Calculated properties

With PBEsol, we obtain for Hg₈S₅Se₃ (P3m1, #156) a density of 7.756 g/cm³, a mean distance to the nearest neighbour of 2.568 Å, a lattice constant a of 4.228 Å, a lattice constant c of 27.69 Å and a mean distance from the Hg site to its 4 nearest neighbours of 2.592 Å.

With PBE, we obtain for PbSrTi₂O₆ (Pmm2, #25) a density of 5.811 g/cm³, a mean distance to the nearest neighbour of 1.992 Å, a lattice constant a of 3.813 Å, a lattice constant b of 7.667 Å, a lattice constant c of 4.757 Å and a mean distance from the Pb site to its 12 nearest neighbours of 2.948 Å.

Calculations on Hf₆ReGa₂ (P6̄2m, #189) with PBEsol yield a density of 13.37 g/cm³, a mean distance to the nearest neighbour of 2.789 Å, a lattice constant a of 7.732 Å, a lattice constant c of 3.352 Å and a mean distance from the Re site to its 6 nearest neighbours of 2.652 Å.

Calculations on Hf₂ZrSiO₈ (C222, #21) with r2SCAN yield a density of 6.689 g/cm³, a mean distance to the nearest neighbour of 1.911 Å, a lattice constant a of 5.451 Å, a lattice constant b of 10.03 Å, a lattice constant c of 5.488 Å and a mean distance from the Si site to its 6 nearest neighbours of 1.830 Å.

With PBEsol, we obtain for MgCdSe₂ (Aem2, #39) a density of 4.506 g/cm³, a mean distance to the nearest neighbour of 2.585 Å, a lattice constant a of 8.488 Å, a lattice constant b of 8.503 Å and a lattice constant c of 12.04 Å.

Calculations on Mg4Zn3O7 (R-3m) (R-3m order with 29% unlike pairs) with PBEsol yield a density of 5.053 g/cm³, a mean distance to the nearest neighbour of 2.110 Å, a lattice constant a of 3.000 Å and a lattice constant c of 51.27 Å.

With PBEsol, we obtain for Mn₃Co₆Ga₂Sn (P3̄m1, #164) a density of 9.156 g/cm³, a mean distance to the nearest neighbour of 2.428 Å, a lattice constant a of 4.044 Å, a lattice constant c of 9.942 Å and a mean distance from the Sn site to its 8 nearest neighbours of 2.523 Å.

Calculations on Be₂SbTaAs₄ (Pmm2, #25) with r2SCAN yield a density of 5.781 g/cm³, a mean distance to the nearest neighbour of 2.367 Å, a lattice constant a of 3.907 Å, a lattice constant b of 8.110 Å, a lattice constant c of 5.624 Å and a mean distance from the Be site to its 4 nearest neighbours of 2.307 Å.

Calculations on BiGe2SbTe5 (P3m1) with rev-vdW-DF2 yield a density of 6.702 g/cm³, a mean distance to the nearest neighbour of 3.018 Å, a lattice constant a of 4.303 Å, a lattice constant c of 17.21 Å and a mean distance from the Bi site to its 6 nearest neighbours of 3.166 Å.

Calculations on Al (I-43d) with r2SCAN yield a density of 2.614 g/cm³, a mean distance to the nearest neighbour of 2.761 Å, a lattice constant a of 5.903 Å and a mean distance from the Al site to its 8 nearest neighbours of 2.761 Å. In the lab, Al (phase not stated) shows a density of 2.7 g/cm³ (293 K, cubic).

With PBEsol, we obtain for InAuPdSn (P3m1) a density of 10.72 g/cm³, a mean distance to the nearest neighbour of 2.734 Å, a lattice constant a of 4.186 Å and a mean distance from the Pd site to its 8 nearest neighbours of 2.738 Å.

With PBEsol, we obtain for cadmium titanate (R3c, #161) a density of 6.177 g/cm³, a mean distance to the nearest neighbour of 1.935 Å, a lattice constant a of 5.334 Å, a lattice constant c of 13.63 Å and a mean distance from the Ti site to its 6 nearest neighbours of 1.984 Å. Experimentally, CdTiO3 (orthorhombic, Pnma) has a density of 6.5 g/cm³ (298 K).

Calculations on Ru₂Pd₂Si₃Ge (Pm, #6) with PBE yield a density of 8.159 g/cm³, a mean distance to the nearest neighbour of 2.437 Å, a lattice constant a of 5.664 Å, a lattice constant b of 3.151 Å, a lattice constant c of 6.520 Å and a β of the conventional cell of 90.01 °.

With rev-vdW-DF2, we obtain for MgSnSe₂ (P4mm, #99) a density of 4.581 g/cm³, a mean distance to the nearest neighbour of 2.686 Å, a lattice constant a of 5.154 Å, a lattice constant c of 4.107 Å and a mean distance from the Se site to its 4 nearest neighbours of 2.770 Å.

Calculations on sodalite-type magnesium oxide with PBEsol yield a density of 2.303 g/cm³, a mean distance to the nearest neighbour of 1.975 Å, a lattice constant a of 5.587 Å and a shortest distance from Mg to another atom of 1.975 Å. When MgO (periclase, Fm-3m) is measured, the density is 3.58 g/cm³ (298 K).

Calculations on K5Sr2Bi3 (I4/mmm) with r2SCAN yield a density of 3.777 g/cm³, a mean distance to the nearest neighbour of 3.600 Å, a lattice constant a of 5.807 Å, a lattice constant c of 26.02 Å and a mean distance from the K site to its first shell of neighbours of 3.904 Å.

Calculations on TaScS₂ (P6̄m2, #187) with PBE yield a density of 5.998 g/cm³, a mean distance to the nearest neighbour of 2.509 Å, a lattice constant a of 3.346 Å, a lattice constant c of 8.279 Å and a mean distance from the Sc site to its 2 nearest neighbours of 2.573 Å.

Calculations on NaCa₂LaTi₄O₁₂ (P4̄2m, #111) with PBE yield a density of 4.469 g/cm³, a mean distance to the nearest neighbour of 2.065 Å, a lattice constant a of 5.442 Å, a lattice constant c of 7.849 Å and a mean distance from the Ca site to its first shell of neighbours of 2.887 Å.

With PBEsol, we obtain for Sr₂ZrHfO₆ (P4mm, #99) a density of 6.406 g/cm³, a mean distance to the nearest neighbour of 2.165 Å, a lattice constant a of 4.107 Å, a lattice constant c of 8.314 Å and a shortest distance from Zr to another atom of 2.020 Å.

With LDA, we obtain for indium suboxide (Pn3̄m, #224) a density of 6.704 g/cm³, a mean distance to the nearest neighbour of 2.146 Å, a lattice constant a of 4.955 Å and a mean distance from the In site to its 2 nearest neighbours of 2.146 Å. In the lab, In2O (phase not stated) shows a density of 6.99 g/cm³.

With PBE, we obtain for MnSnS₃ (R3, #146) a density of 4.246 g/cm³, a mean distance to the nearest neighbour of 2.424 Å, a lattice constant a of 6.425 Å, a lattice constant c of 17.71 Å and a mean distance from the S site to its 4 nearest neighbours of 2.555 Å.

With PBEsol, we obtain for HfVO₄ (I4̄m2, #119) (starting from the F₂₂₂ structure) a density of 6.657 g/cm³, a mean distance to the nearest neighbour of 1.947 Å, a lattice constant a of 3.840 Å, a lattice constant c of 9.926 Å and a shortest distance from V to another atom of 1.930 Å.

With PBE, we obtain for AlN (Fm-3m) a density of 4.046 g/cm³, a mean distance to the nearest neighbour of 2.034 Å, a lattice constant a of 4.067 Å and a mean distance from the Al site to its 6 nearest neighbours of 2.034 Å. In experiments on it, a = 4.045 Å (powder). In experiments on AlN (P63mc), the density is 3.3 g/cm³ (ceramic, 99% purity).

With r2SCAN, we obtain for BaSrHfZrO6 (F-43m) (-1% biaxial strain in the (001) plane) a density of 6.929 g/cm³, a mean distance to the nearest neighbour of 2.228 Å, a shortest distance from Sr to its first shell of neighbours of 2.910 Å, a longest distance from Sr to its first shell of neighbours of 2.932 Å and a strain normal to the (001) plane of 0.502 %.

With rev-vdW-DF2, we obtain for vanadium disulfide (R3̄m, #166) a density of 3.717 g/cm³, a mean distance to the nearest neighbour of 2.342 Å, a lattice constant a of 3.157 Å, a lattice constant c of 17.86 Å and a mean distance from the V site to its 6 nearest neighbours of 2.342 Å.

Calculations on Pb2HfTiO6 (Amm2) with PBEsol yield a density of 9.186 g/cm³, a mean distance to the nearest neighbour of 2.036 Å, a lattice constant a of 4.017 Å, a lattice constant b of 7.986 Å and a mean distance from the Hf site to its 6 nearest neighbours of 2.078 Å.

With PBEsol, we obtain for TiAg (P4/nmm, #129) a density of 7.877 g/cm³, a mean distance to the nearest neighbour of 2.751 Å, a lattice constant a of 3.230 Å, a lattice constant c of 6.292 Å and a mean distance from the Ag site to its 9 nearest neighbours of 2.816 Å. In experiments on it, a = 2.903 Å.

Calculations on Ba₂Hf₂N₃F₃ (P4̄m2, #115) with PBE yield a density of 7.622 g/cm³, a mean distance to the nearest neighbour of 2.302 Å, a lattice constant a of 4.251 Å, a lattice constant c of 8.807 Å and a mean distance from the Hf site to its 6 nearest neighbours of 2.167 Å.

Calculations on BaSrHf₂O₆ (Imm2, #44) with PBE yield a density of 7.851 g/cm³.

Calculations on HfZr₃Se₈ (Amm2, #38) with r2SCAN yield a density of 6.245 g/cm³, a mean distance to the nearest neighbour of 2.667 Å, a lattice constant a of 4.641 Å, a lattice constant b of 9.210 Å, a lattice constant c of 13.49 Å and a mean distance from the Se site to its first shell of neighbours of 2.976 Å.

Calculations on NiCuAl (F-43m) with PBEsol yield a density of 5.977 g/cm³, a mean distance to the nearest neighbour of 2.379 Å, a lattice constant a of 5.494 Å and a mean distance from the Ni site to its 4 nearest neighbours of 2.379 Å.

With r2SCAN, we obtain for In₃B₅As₈ (Pm, #6) a density of 5.402 g/cm³, a mean distance to the nearest neighbour of 2.128 Å, a lattice constant a of 8.815 Å, a lattice constant b of 3.469 Å, a lattice constant c of 10.07 Å and a β of the conventional cell of 95.17 °.